Calculated properties

We ran HISS on intermetallic Co4Pd5PtNi2 (P1, no. 1) (ordered, space group P1, 25% unlike pairs) (remark: doubtful: the cells may be in different spin or electronic states, so their differences needn't come from the stated change) and found that its total magnetic moment per atom is 1.03 μB/atom.
When Sc3CrN4 (scandium chromium nitride) (P2/c, no. 13) is calculated with r2SCAN, the total magnetic moment per atom is 0.00 μB/atom.
We ran rMS-RPBEl on Co8NiAg (P3m1) and found that its total magnetic moment per atom is 1.46 μB/atom.
When Pb2CuWO6 (lead copper tungsten oxide) (C2/m, no. 12) is calculated with OFR2, the total magnetic moment per atom is 0.10 μB/atom.
When Nb3VO8 (niobium vanadium oxide) (Pmmm, no. 47) is calculated with rSCAN, the total magnetic moment per atom is 0.27 μB/atom.
Experiment gives PdNiF6 (LiSbF6 type, R-3) a saturation moment per atom of 0.177 μB (4.2 K, magnetization vs 1/H). We ran AM05 on PdNiF6 (palladium nickel fluoride) (R-3, no. 148) (↑↑↓↓) and found that its total magnetic moment per atom is 0.00 μB/atom.
When BaYb2NiO5 (Immm) (+1.5% uniaxial strain along [001]) is calculated with HSE06 (remark: 4f moments left out), the total magnetic moment per atom is 0.22 μB/atom.
When F2FeS6 (P-1, no. 2) (alternating spin-up and spin-down (100) planes) is calculated with LDA, the total magnetic moment per atom is 0.00 μB/atom.
We ran AM05 on PtIrNi (P3m1) and found that its total magnetic moment per atom is 0.27 μB/atom.
We ran PBEsol on intermetallic MnCu5Al (P4/mmm, no. 123) (remark: not the ground state) and found that its total magnetic moment per atom is 0.00 μB/atom.
When Ruddlesden–Popper O7Sr3V2 is calculated with HSE06, the total magnetic moment per atom is 0.17 μB/atom.
We ran MS-PBEl on intermetallic VAu2 (Cmcm, no. 63) and found that its total magnetic moment per atom is 0.00 μB/atom.
When CoPt7Si2 (I4/mmm) is calculated with PBEsol, the total magnetic moment per atom is 0.27 μB/atom.
We ran WC on MnN (manganese nitride) (I4/mmm, no. 139) and found that its total magnetic moment per atom is 0.00 μB/atom.
We ran r2SCAN on ZrCoPtAl (F-43m) (on the lattice of TiCoPtAl) and found that its total magnetic moment per atom is 0.50 μB/atom.
We ran rev-vdW-DF2 on TiVPtS6 (titanium vanadium platinum sulfide) (Cm, no. 8) and found that its total magnetic moment per atom is 0.11 μB/atom.
When PuCoC2 (plutonium cobalt carbide) (Amm2, no. 38) ((001)-plane biaxial strain: +0.75%) is calculated with vdW-DF2, the total magnetic moment per atom is 1.24 μB/atom.
When AsFeO4 (C2, no. 5) (lattice parameters set to FePO4 values) is calculated with HSE06, the total magnetic moment per atom is 0.00 μB/atom.
When PtFe15 (Pm-3m) (+1% uniaxial strain along [001]) is calculated with PBEsol, the total magnetic moment per atom is 2.23 μB/atom.
We ran PBEsol+U on Ba3SrTi4O10 (barium strontium titanium oxide) (I4/mmm, no. 139) and found that its total magnetic moment per atom is 0.04 μB/atom.
We ran HSEsol on intermetallic Gd2Ag2In (P4/mbm, no. 127) (lattice parameters set to Gd2Ni2In values) and found that its total magnetic moment per atom is 3.00 μB/atom.
We ran PBEsol+SOC on Cl4MoOTl (C2, no. 5) (uniaxial [001] strain of +3%) and found that its total magnetic moment per atom is 0.14 μB/atom.
When MnNi5Ga4 (P4/mmm) (at 5 GPa) is calculated with r2SCAN, the total magnetic moment per atom is 0.48 μB/atom.
We ran HSE06 on intermetallic CoNiAgCu (Pmm2, no. 25) (uniaxial [001] strain of +0.5%) and found that its total magnetic moment per atom is 0.68 μB/atom.
When MoCoSi (molybdenum cobalt silicide) (F-43m, no. 216) is calculated with HSE06, the total magnetic moment per atom is 0.32 μB/atom.
When TiBrI2 (Ama2) is calculated with M06-SX, the total magnetic moment per atom is 0.25 μB/atom.
We ran LAK on Ag2MnO6S (R3, no. 146) and found that its total magnetic moment per atom is 0.30 μB/atom.
We ran r2SCAN on ZrCuF6 (Fm-3m) (on the lattice of ZrAuF6) and found that its total magnetic moment per atom is 0.12 μB/atom.
Experiment gives Co0.25Pt0.75 (Pm-3m) a saturation moment per atom of 0.61 μB. We ran PBEsol on CoPt3 (P4/mmm) and found that its total magnetic moment per atom is 0.70 μB/atom.
We ran PBEsol on FeMnO8Sb2 (Cmmm, no. 65) and found that its total magnetic moment per atom is 0.64 μB/atom.
We ran v2-sregTM on intermetallic TaCr2Ga (P4/mmm, no. 123) and found that its total magnetic moment per atom is 0.82 μB/atom.
When intermetallic CoPt7 (Fm-3m, no. 225) is calculated with r2SCAN, the total magnetic moment per atom is 0.58 μB/atom.